Calculated properties

DFT-r2SCAN gives calcite-type gallium borate (R3̄c, No. 167) (+3% biaxial strain in the (10-10) plane) a volume of 9 Å³ per atom. In experiments on unstrained GaBO3 (R-3c), the volume is 8.53 Å³/atom (100 K, diffraction).

PBE+D3 gives CaSrF₂I₂ (R3̄m, No. 166) a mean electron effective mass of 0.79 electron masses.

DFT-PBEsol gives Y2ZrO5 (C2/c) a volume of 14 Å³ per atom.

SevenNet-l3i5 (machine-learned potential) predicts that L10 PtZn (-0.5% biaxial strain in the (001) plane) (remark: without LO-TO splitting) has a highest zone-center phonon frequency of 186 cm⁻¹.

PBE+D3(BJ) predicts that ordered WSe₁.₇₅S₀.₂₅ (Cm, No. 8) (-2% biaxial strain in the (001) plane) has a longest distance from S to its first shell of neighbours of 2.413 Å and a strain normal to the (001) plane of 0.624 %.

PET-OMat-S (machine-learned potential) gives VNbCN (P3m1) (+1.5% biaxial strain in the (11-20) plane) an energy relative to the unstrained cell of 7.695 meV/atom and a mean in-plane stress, positive in tension of 8.079 GPa.

DFT-PBE gives CoNiAl₂ (P4/mmm, No. 123) (+2.4% biaxial strain in the (100) plane, other dimensions held) a density of states within about 0.2 eV of the Fermi level of 0.580 states/eV per atom and a mean Fermi velocity of 3.767 10⁵ m/s.

DFT-PBE predicts that sodium orthovanadate (I4̄2m, No. 121) has a mean electron effective mass of 2.33 electron masses.

RPBE predicts that C₃Si (P4̄m2, No. 115) (-2% biaxial strain in the (001) plane) has a lowest optical phonon at the zone centre (negative if imaginary) of 474.8 cm⁻¹ and a mean electronic relative permittivity of 7.245.

DFT-PBE predicts that ZnTiCSe (R3m) has a density of 4.696 g/cm³, a mean distance to the nearest neighbour of 2.076 Å, a lattice constant a of 3.683 Å, a lattice constant c of 18.44 Å and a mean distance from the Se site to its 4 nearest neighbours of 2.552 Å.

DFT-PBE gives an isolated sheet of NbOBrI an ionization potential of 5.3 eV.

PBE+D3(BJ) gives BiSbS₃ (Cm, No. 8) a mean electron effective mass of 0.20 electron masses.

GW (G₀W₀@PBE) predicts that CrSi2 (P6422) (+1.2% uniaxial strain along [0001]) has a calculated smallest direct gap of 0.724 eV. In experiments on unstrained CrSi2 (P6222), the smallest direct gap is 0.67 eV (optical absorption).

DFT-r2SCAN predicts that β-silicon nitride (P6₃/m, No. 176) (started as P63) has a volume of 10 Å³ per atom. In the lab, it shows a volume of 10.39 Å³/atom (200 K, diffraction).

bond-order (force field) gives ordered CdSe₀.₂Te₀.₈ (I4̄, No. 82) (+1.5% uniaxial strain along [110]) a volume of 33 Å³ per atom.

DFT-PBEsol predicts that nickeline (nickel arsenide) (at 10 GPa) has a lowest optical phonon at the zone centre (negative if imaginary) of 139.2 cm⁻¹.

DFT-PBEsol predicts that PdNi₂ (C2/c, No. 15) (+1.6% biaxial strain in the (010) plane) has a net magnetic moment of 0.6 μB per atom.

RPBE predicts that an isolated sheet of Bi₂BrICl₄ (+0.5% biaxial strain in its plane) (remark: doubtful) has an ionization potential of 7.3 eV.

DFT-PBEsol gives ordered Ta₀.₂₅Nb₀.₇₅Co₂ (P3m1, No. 156) (spins ferromagnetic) a lattice constant a of 4.701 Å, a lattice constant c of 7.646 Å, a density of 10.57 g/cm³ and a mean distance to the nearest neighbour of 2.471 Å.

MACE-MPA-0 (machine-learned potential) gives TaRh₂CuAl₈ (Cmmm, No. 65) (remark: without LO-TO splitting) a highest zone-center phonon frequency of 368 cm⁻¹.

SevenNet-l3i5 (machine-learned potential) gives HfWSiPd (Pmmm) (at 10 GPa) (remark: doubtful: it relaxed to a cell whose proportions differ from the given one's by over 8%; without LO-TO splitting) a highest zone-center phonon frequency of 286 cm⁻¹.

DFT-r2SCAN gives NaLaRu₂O₆ (Amm2, No. 38) (+3% biaxial strain in the (001) plane) a calculated band gap of 0.0 eV.

DFT-r2SCAN predicts that an isolated sheet of platinum diselenide has a lowest optical phonon at the zone centre (negative if imaginary) of 176.0 cm⁻¹.

HSEsol gives a sheet of WS2 (on the lattice of WSe2) a calculated band gap of 1.3 eV.